Crystal	Space group	Theory	Volume [Å³ per atom]	expt.
ZnRuLa3	P-1	DFT (r2SCAN)	28	-
In2Ni3Ca	P6/mmm	DFT (r2SCAN)	18	-
IrRhCaO6	P-31c	DFT (r2SCAN)	13	-
CuCaTlCl4	P2_1/m	r²SCAN+rVV10	25	-
alpha-B6O	-	DFT (r2SCAN)	7	volume 7.37 Å³/atom (diffraction)
NpCeRb2O6	Fm-3m	DFT (r2SCAN)	16	-
Al6CoSi2	P-62m	DFT (r2SCAN)	15	-
C8H10BaN4O8	P-1	r²SCAN+rVV10	10	-
VTe2	P63/mmc	r²SCAN+rVV10	26	VTe2 (C2/m): volume 24.47 Å³/atom (diffraction)
Sr4N2Se	Cmcm	DFT (r2SCAN)	24	-
Au3Cu2	Immm	DFT (r2SCAN)	15	-
Mn3MoSc2	C2/m	DFT (r2SCAN)	17	-
AlCoMnSi	Pmmm	DFT (r2SCAN)	11	-
Al3GaSr	I4mm	DFT (r2SCAN)	22	-
Bi6Ca5O8Br12	Immm	DFT (r2SCAN)	24	-
W3Te2S4	P3m1	r²SCAN+rVV10	21	-
PtNaRbH6	P312	DFT (r2SCAN)	16	-
Bi2BaRb2O7	I4/mmm	DFT (r2SCAN)	17	-
Rb2MgZnP2	Ibam	r²SCAN+rVV10	25	-
AcInP2O8	P-3	DFT (r2SCAN)	13	-
BiNdO4	P2/c	DFT (r2SCAN)	14	-
Lu2OsPd	P4/mmm	DFT (r2SCAN)	19	-
Fe4MgP12O36	P1	r²SCAN+U	12	-
AlCuPt	Fdd2	DFT (r2SCAN)	14	-
Sn3Pd4MgBa2	P-4m2	DFT (r2SCAN)	24	-
SnIn2Ca3	Cmmm	DFT (r2SCAN)	28	-
TiPdSe2	C2/m	r²SCAN+rVV10	22	-
Pa3YbO8	Pm-3m	DFT (r2SCAN)	13	-
K2SeBr6	Fm-3m	r²SCAN+rVV10	31	volume 30.91 Å³/atom (diffraction)
FeNaKCl4	P2_1	r²SCAN+U+rVV10	26	-
AgCs5Br4	I4/mmm	r²SCAN+rVV10	48	-
V4Mn2MgO12	C2	r²SCAN+U	13	-